crystal & symmetry & case & method & result & measured \\
\hline
Ta4Ru & I4/m & (211) surface & r2SCAN+rVV10 & work function φ 3.8 eV & - \\
NaInSn$_2$ & P2$_1$2$_1$2$_1$ & - & r2SCAN+rVV10 & cell volume per atom 30 Å³ per atom & - \\
C40 TiSi2 & P6222 & (11-20) surface & PBEsol & work function φ 3.9 eV & TiSi2 (Fddd): work function = 3.95 eV \\
α-LiGaO$_2$ & - & - & HSE06+D3 & calculated minimum vertical gap between the valence and conduction bands 6.46 eV; calculated energy gap including spin-orbit interaction 6.24 eV; mass density 5.33 g/cm^3; energy above the convex hull of competing phases 11 meV per atom & LiGaO2 (orthorhombic, Pna21): band gap = 5.6 eV; LiGaO2 (orthorhombic, class 2mm, Pna21): density = 4.19 g/cm³ \\
SrSc$_2$Te$_4$ & Pnma & - & HSE06 & calculated band gap E$_g$ 1.1 eV & - \\
TlTmS$_2$ & R$\bar{3}$m & - & r2SCAN+rVV10 & E$_{form}$ -1.7 eV per atom & - \\
α-Bi2O2(SeO3) & Aem2 & - & r2SCAN & cell volume per atom 16 Å³ per atom & volume = 15.91 Å³/atom (293 K, diffraction) \\
CuInGeS$_4$ & I$\bar{4}$ & - & HSE06+D3 & calculated band gap E$_g$ 2.5 eV & - \\
lithium nitrate & R-3c & - & a fit to the RPA's screening (on r2SCAN's bands) & screening parameter 1.47 Å⁻¹ & - \\
Sr$_2$GaIrO$_6$ & C2/m & - & r2SCAN & cell volume per atom 12 Å³ per atom & - \\
HfZr$_3$C$_2$ & P$\bar{3}$m1 & - & r2SCAN & maximum local magnetic moment 0.06 Bohr magnetons; μ_0M_s 0.00 T; absolute spin polarisation at the Fermi level 0.00 %; lowest energy among non-FM spin configurations, referenced to FM -5 meV per magnetic atom & - \\
(11$\bar{1}$) Fe$_4$Ir$_3$ surface & C2/m & - & r2SCAN & surface energy 2.4 J/m^2 & - \\
K$_2$MnO$_3$ & Cmcm & - & HSE06 & calculated band gap E$_g$ 2.8 eV & - \\
layered perovskite Sr2RuO4 & I4/mmm & - & PBEsol & cell volume per atom 13 Å³ per atom & volume = 13.75 Å³/atom (diffraction) \\
Y$_{17}$NiZr$_6$O$_{36}$ & P1 & - & r2SCAN & mass density 5.15 g/cm^3; energy above the convex hull of competing phases 107 meV per atom; cohesion energy 7.17 eV per atom & - \\
La$_3$BiO$_6$ & Ibca & - & r2SCAN & average surface energy of the equilibrium crystal shape 0.64 J/m^2; area fraction of the dominant facet family in the Wulff shape 84 %; flatness of the equilibrium crystal habit 1.02; elongation of the Wulff polyhedron 1.01; equilibrium crystal shape (ECS) sphericity Ψ 0.88; energy of formation for a particle 5 nanometres in size -2.955 eV per atom & - \\
Zr$_2$GeTe & R3m & - & r2SCAN & elongation of the Wulff polyhedron 1; flatness of the equilibrium crystal habit 1.15; area fraction of the dominant facet family in the Wulff shape 68 %; average surface energy of the equilibrium crystal shape 1.01 J/m^2; energy of formation for a particle 5 nanometres in size -0.770 eV per atom; equilibrium crystal shape (ECS) sphericity Ψ 0.87 & - \\
HfSn$_2$O$_6$ & Pnnm & - & r2SCAN & mass density 7.70 g/cm^3; energy above the convex hull of competing phases 17 meV per atom; cohesion energy 5.82 eV per atom & - \\
BaSn$_3$O$_4$ & P$\bar{3}$m1 & - & HSE06 & calculated minimum vertical gap between the valence and conduction bands 2.14 eV & - \\
CoPd$_8$ & I4/mmm & - & r2SCAN & calculated band gap E$_g$ 0.0 eV & - \\
CaBi$_4$O$_8$ & P$\bar{1}$ & - & r2SCAN & cell volume per atom 17 Å³ per atom & - \\
LaPtGe & I41md & - & r2SCAN & G-modulus 33 GPa; elastic modulus 90 GPa & - \\
α-GaPO$_4$ & P3$_1$21 & - & HSE06 & calculated minimum vertical gap between the valence and conduction bands 6.77 eV; calculated energy gap including spin-orbit interaction 6.63 eV; mass density 3.42 g/cm^3; energy above the convex hull of competing phases 8 meV per atom & band gap = 7.1 eV, density = 3570 kg/m³, or 3.57 g/cm³ \\
Hg$_2$TeO$_5$ & Pna2$_1$ & - & r2SCAN & mass density 9.27 g/cm^3; energy above the convex hull of competing phases 11 meV per atom; cohesion energy 2.91 eV per atom & - \\